First-principles data

rhombohedral Pd3H2 (No. 167); r²SCAN; crystal density 10.57 g/cc; energy relative to competing phases 27 meV per atom; cohesive energy (E_coh) 3.46 eV atom⁻¹; electronic DOS g(EF) 0.26 per eV per atom
rhombohedral ordered Sn0.75Ge0.25S (No. 146); r2SCANh; computed direct gap Eg^dir 2.43 eV; computed band-gap energy (incl. SOC) 2.35 eV; crystal density 4.36 g/cc; energy relative to competing phases 59 meV per atom; vs observed: Sn0.75Ge0.25S (Pnma): smallest direct gap 1.31 eV (nanostructure, diffuse reflectance), band gap 1.27 eV (nanostructure, diffuse reflectance)